DFT results

Formula	Space group	Functional	Result	expt.
tetragonal BaMg2Ag2	No. 139	r2SCAN meta-GGA	mean Bader basin volume (Ba) 30.6 Å³; mean Bader basin volume (Mg) 15.6 Å³; mean Bader basin volume (Ag) 37.7 Å³	-
monoclinic Rh(Se2O5)(SeO4)	No. 9	r2SCAN meta-GGA	energy of formation -0.63 eV/atom	-
triclinic K4ZnO3	No. 2	HSE06 hybrid DFT	calculated least direct gap 3.24 eV; calculated band gap with spin-orbit coupling 3.24 eV	-
Co2In2Ga	Immm	r2SCAN meta-GGA	nearest neighbours (Co–Co) 2.37 Å; nearest neighbours (Co–Ga) 2.38 Å; nearest neighbours (Co–In) 2.78 Å	-
orthorhombic Fe2RhPd2Pt	No. 26	r2SCAN meta-GGA	mean Bader basin volume (Fe) 10.1 Å³; mean Bader basin volume (Rh) 15.2 Å³; mean Bader basin volume (Pd) 15.8 Å³; mean Bader basin volume (Pt) 18.1 Å³	-
Ba6As3N	R-3	r²SCAN+rVV10	calculated band gap 0.84 eV	-
monoclinic KTeO2Br	No. 11	r2SCAN meta-GGA	energy above hull 82 meV/atom; cohesive energy 3.37 eV/atom; density 3.98 g/cm³; formation energy with spin-orbit coupling -1.335 eV/atom	-
rhombohedral Na2InPuI6	No. 146	r²SCAN+U	calculated least direct gap 1.22 eV; calculated band gap with spin-orbit coupling 1.31 eV	-
orthorhombic ScZr2Cu	No. 71	r2SCAN meta-GGA	states at the Fermi level 0.89 per eV per atom	-
monoclinic Cs2CuI3	No. 15	r²SCAN+rVV10	energy above hull 26 meV/atom; cohesive energy 2.92 eV/atom; density 4.56 g/cm³; formation energy with spin-orbit coupling -1.230 eV/atom	-
Rb2KIrF6	Fm-3m	r2SCAN meta-GGA	mean electron mass 2.80 m_e	-
orthorhombic Sr5In2As6	No. 55	r²SCAN+rVV10 shifted to the HSE06 gap	refractive index at long wavelengths 3.10; electronic permittivity 9.61; refractive index at 589 nm 3.60; birefringence at long wavelengths 0.272; birefringence at 589 nm 0.170; onset of direct absorption at 1 per μm 1.31 eV	-
tetragonal SrFeRhP2	No. 119	r²SCAN+SOC	magnetic anisotropy constant 0.36 MJ/m³; magnetic anisotropy energy 0.20 meV per magnetic atom	-
monoclinic K4ThO4	No. 12	r2SCAN meta-GGA	electron mass (along b) 0.75 m_e; electron mass (at 8° from the normal to the bc plane) 0.83 m_e; electron mass (at 8° from c) 0.89 m_e	-
monoclinic Mg2Zn2As3	No. 12	r2SCAN meta-GGA	mean Bader basin volume (Mg) 6.6 Å³; mean Bader basin volume (Zn) 14.6 Å³; mean Bader basin volume (As) 31.4 Å³	-
monoclinic La6PtP2S3	No. 12	r²SCAN+rVV10	elastic constant (C46) -7.2 GPa	-
Na2Fe(PO4)F	Pbcn	r²SCAN+U	effective density of valence states at 300 K 7.9e+20 per cm³; distance to the next valence band of its spin 0.00 eV; distance to the valence top of the other spin 1.25 eV	-
triclinic Bi2OsO6	No. 2	r2SCAN meta-GGA	calculated band gap with spin-orbit coupling 0.00 eV	-
ScCo3B2	P6/mmm	r2SCAN meta-GGA	log moment slope with log volume 3.17; hydrostatic bulk modulus 225 GPa	-
Y2Pd2Sn	P4/mbm	r2SCAN meta-GGA	field gradient Vzz (Y) 5.24 ×10²¹ V/m²; field gradient's asymmetry (Y) 0.28; field gradient Vzz (Pd) 13.1 ×10²¹ V/m²; field gradient's asymmetry (Pd) 0.06; quadrupole coupling size (Pd) 208 MHz; highest NQR line (Pd) 62.5 MHz	-
monoclinic NiRh2Sn4	No. 12	r2SCAN meta-GGA	plasma frequency 4.20 eV; rms Fermi velocity 5.84 ×10⁵ m/s; resistivity times mean free path 17.0 ×10⁻¹⁶ Ω m²; lowest plasma frequency 3.23 eV; highest plasma frequency 4.65 eV; resistivity times mean free path along best axis 14.1 ×10⁻¹⁶ Ω m²	-
tetragonal Ti2CoRh	No. 123	r2SCAN meta-GGA	wavelength (dip in reflectance) 570 nm; reflectance (dip in reflectance) 44 %	-
SrMn3(CO3)4	R32	r²SCAN+U	mean electron mass 1.70 m_e	-
orthorhombic PdSnSe2	No. 31	r2SCAN meta-GGA	resistivity times mean free path along worst axis 121 ×10⁻¹⁶ Ω m²	-
monoclinic Ca3Au4Ga7	No. 12	r2SCAN meta-GGA	absorption of a small sphere in water (400 to 700 nm) 16 μm²/μm³; absorption of a small sphere in water (700 to 1350 nm) 3.2 μm²/μm³	-
monoclinic Bi2Te3	No. 12	r²SCAN+rVV10	energy above hull 24 meV/atom; cohesive energy 2.76 eV/atom; density 7.51 g/cm³; formation energy with spin-orbit coupling -0.168 eV/atom	Bi2Te3 (R-3m): cohesive energy 2.34 eV per atom (heats of formation), formation enthalpy -79.1 kJ/mol, or -0.164 eV per atom (at 298 K, by electromotive force measurements); Bi2Te3 (rhombohedral, R-3m): density 7.7 g/cm³ (293 K)
tetragonal Sr2MnTiO6	No. 123	r²SCAN+U	quadrupole coupling size (Mn) 28.1 MHz; highest NQR line (Mn) 8.44 MHz; field gradient Vzz (Ti) -2.62 ×10²¹ V/m²; field gradient's asymmetry (Ti) 0.00; quadrupole coupling size (Ti) 15.7 MHz; highest NQR line (Ti) 3.35 MHz	-
tetragonal YRu4P2	No. 136	r2SCAN meta-GGA	energy of formation -0.76 eV/atom	-
cubic Ra2PbHfO6	No. 225	r2SCAN meta-GGA	nearest neighbours (Hf–O) 2.09 Å; nearest neighbours (Pb–O) 2.18 Å; nearest neighbours (Ra–O) 3.02 Å	-
Sc5Al2	R-3m	r2SCAN meta-GGA	colour CIELAB (L*) 79; colour CIELAB (a*) -1; colour CIELAB (b*) 4; colour CIELAB (C*) 4	-
tetragonal LiAgNp2O2Te2	No. 115	r2SCAN meta-GGA	nearest neighbours (Np–O) 2.38 Å; nearest neighbours (Ag–Te) 2.82 Å; nearest neighbours (Li–Te) 2.82 Å	-
monoclinic C14H20N2O3	No. 5	r²SCAN+rVV10	calculated least direct gap 4.07 eV	-